crystal, space group, case, experimental value, functional, remark, highest phonon wavenumber at q = 0 (without LO–TO splitting) [cm-1]
zincblende gallium antimonide, -, "+2% biaxial strain in the (001) plane, other dimensions held", "unstrained GaSb (zinc blende, F-43m): highest zone-centre phonon 225.6 cm⁻¹ (Raman scattering)", DFT-PBE, without LO-TO splitting, 201
cubic PbHfO3, Pm-3m, -, -, DFT-PBE, doubtful; without LO-TO splitting, 560
monoclinic Pt2GeSi, "P21/m, monoclinic", -, -, MACE-MPA-0 (machine-learned potential), without LO-TO splitting, 352
YAlInN3, P3m1, -, -, PET-MAD-S 1.6 (machine-learned potential), without LO-TO splitting, 664
HfSeO, -, "free-standing 2D crystal, +2% biaxial strain in its plane", -, CHGNet 0.3.0+D3(BJ) (machine-learned potential), without LO-TO splitting, 362
Zr5CuPb3, P63/mcm, -, -, EAM (force field), doubtful: it relaxed to a cell whose proportions differ from the given one's by over 8%; without LO-TO splitting, 229
trigonal GaBP2, "P3m1, trigonal", +2% biaxial strain in the (0001) plane, -, PW91, without LO-TO splitting, 690
monoclinic SnSiO4, "P21, monoclinic", -, -, rigid-ion Morse (force field), doubtful: it relaxed to a cell whose proportions differ from the given one's by over 8%; without LO-TO splitting, 1018
monoclinic HfZrPdP, "P21/m, monoclinic", -, -, MACE-MPA-0 (machine-learned potential), without LO-TO splitting, 283
tetragonal RuCu2Co2, "I4/mmm, tetragonal", -, -, MACE-MPA-0 (machine-learned potential), without LO-TO splitting, 245
tetragonal MnFePd3Ni3, "P-4m2, tetragonal", -, -, PET-OMat-S (machine-learned potential), without LO-TO splitting, 251
L12 TiNi3, Pm-3m, -, -, SevenNet-0 (machine-learned potential), without LO-TO splitting, 254
trigonal tellurium, -, +2.25% shear strain between [1-100] and [11-20], unstrained Te (P3221): highest zone-centre phonon 141 cm⁻¹ (Raman at room temperature), PBEsol+D3(BJ), without LO-TO splitting, 129
monoclinic Mg2GeSiN4, "Pc, monoclinic", at 5 GPa, -, DFT-PBEsol, without LO-TO splitting, 900
cubic PdCu3, "Pm-3m, cubic", on the lattice of PdAu3, -, DFT-PBEsol, without LO-TO splitting, 92
cubic TlHgCl3, "Pm-3m, cubic", -, -, PET-MAD-S 1.6 (machine-learned potential), without LO-TO splitting, 244
LaLuO3, P3m1, +1.5% biaxial strain in the (0001) plane, -, DFT-PBEsol, without LO-TO splitting, 530
Pb2SnTiO6, P4/mmm, -, -, MACE-MPA-0 (machine-learned potential), without LO-TO splitting, 704
TiSSe, -, "free-standing 2D crystal, +1% biaxial strain in its plane", -, GFN1-xTB (tight binding), without LO-TO splitting, 301
monoclinic Cu2InAlO4, "P2/m, monoclinic", -, -, SevenNet-l3i5+D3(BJ) (machine-learned potential), without LO-TO splitting, 719
chalcopyrite-type zinc tin antimonide, -, at 1 GPa, -, optB88-vdW, without LO-TO splitting, 216
B2 CoFe, "Pm-3m, cubic", -, -, DFT-PBEsol, without LO-TO splitting, 249
orthorhombic NaLiIn2Se4, "C2221, orthorhombic", -, -, PET-OMat-S (machine-learned potential), without LO-TO splitting, 308
orthorhombic YPb2TaO6, "Amm2, orthorhombic", +4.5% uniaxial strain along [010], -, r2SCAN+rVV10, without LO-TO splitting, 806
SiGe, I-4m2, +1% uniaxial strain along [110], "Si0.5Ge0.5 (diamond-type random alloy, Fd-3m): highest zone-centre phonon 490 cm⁻¹ (film, 300 K, Raman scattering)", DFT-PBEsol, without LO-TO splitting, 469
Ge2SSe, R-3m, -, -, PET-OMat-S (machine-learned potential), without LO-TO splitting, 178
Ni8SiGe7, Pm, -, -, SevenNet-0 (machine-learned potential), without LO-TO splitting, 324
monoclinic HfPtS4, "P2/m, monoclinic", -, -, PBE+D3(BJ), without LO-TO splitting, 347
CaCuSi, P-62m, -, -, SevenNet-0 (machine-learned potential), without LO-TO splitting, 311
orthorhombic TiMo, "Cmmm, orthorhombic", -, -, DFT (LDA), without LO-TO splitting, 239
HfS2, -, "sheet, +3% uniaxial strain in its plane, at right angles to a shortest lattice vector", -, DFT-PBEsol, without LO-TO splitting, 318
monoclinic In2GeSiO7, "Cm, monoclinic", +1.5% biaxial strain in the (100) plane, -, DFT-PBE, without LO-TO splitting, 1030